First-principles data

tin oxide (SnO), 2D slab by SevenNet-0 (machine-learned potential) (remark: without LO-TO splitting) → maximum zone-center phonon frequency (no LO-TO splitting) 388 cm-1
gallium arsenide (GaAs) by CHGNet 0.3.0+D3(BJ) (machine-learned potential) (remark: without LO-TO splitting) → maximum zone-center phonon frequency (no LO-TO splitting) 174 cm-1 [experiment: highest zone-centre phonon 267.5 cm⁻¹ (zone-centre TO phonon)]